Q: What does GFN1-xTB (tight binding) give for β-Si$_3$N$_4$ (space group P6$_3$/m, hexagonal) (+0.5% equibiaxial strain in (0001))?
A: The CBM effective mass is 1.25 m₀.
When Si3N4 (amorphous) is measured, the electron mass is 0.5 m_e (film, approximate value).

Q: What does GGA-PBE give for TaBiO$_4$ (space group Cmmm, orthorhombic)?
A: The computed lowest direct band-gap energy E$_{dir}$ is 1.842 eV.
In the lab, TaBiO4 (P-1) shows a band gap of 3.06 eV (powder, UV-vis diffuse reflectance).

Q: What does GGA-PBEsol give for chalcopyrite GaCuSe$_2$?
A: The average volume per atom is 21.5 Å3/atom.
In the lab, it shows a volume of 21.76 Å³/atom (293 K, diffraction).

Q: What does r²SCAN give for SnBaS$_2$ (space group P2$_1$/c, monoclinic) (ε_[010] = +2%, uniaxial)?
A: The maximum distance from Ba to its first-shell neighbors is 3.245 Å and the ⟨ε$_⊥$⟩ is -0.301 %.

Q: What does PET-OMAD-S (machine-learned potential) give for Al$_7$PAs$_5$Sb (space group R3m, rhombohedral)?
A: The E$_{form}$ is -0.38 eV/atom.

Task: estimate the PBE+U result for Cr$_2$SrO$_4$ (space group Pmn2$_1$, orthorhombic).
Answer: a-axis lattice constant 11.75 Å, unit cell dimension b 5.223 Å and c lattice constant 5.996 Å

Q: What does MACE-MPA-0 (machine-learned potential) give for FeMnB$_2$ (space group P2$_1$/m, monoclinic) (+1% equibiaxial strain in (001), other strain components zero)?
A: The energy relative to the unstrained structure is 2.802 meV/atom and the direction-averaged in-plane stress σ$_{ip}$ (positive for tension) is 5.641 GPa.

Task: estimate the GW (G0W0@PBE) result for cubic AlLaO$_3$ (space group Pm$\bar{3}$m, cubic).
Answer: computed band gap 4.77 eV
Experiment gives AlLaO3 (perovskite) a band gap of 5.6 eV (d-state bandgap).